Calculated properties

Ta2YN4 (space group #63) | HSE06 | calculated VBM–CBM gap: 0.00 eV
Bi3SbO7 (space group P-1) | HSE06 | calculated VBM–CBM gap: 3.53 eV; vs measured: band gap = 2.71 eV (powder, UV-vis diffuse reflectance)
chalcopyrite SnCdP2, start: r²SCAN | GW (G₀W₀@r2SCAN) | calculated VBM–CBM gap: 1.13 eV; vs measured: band gap = 1.17 eV (chalcopyrite, 298 K, direct)
AgCaLi2 (space group #52) | r2SCAN | calculated VBM–CBM gap: 0.00 eV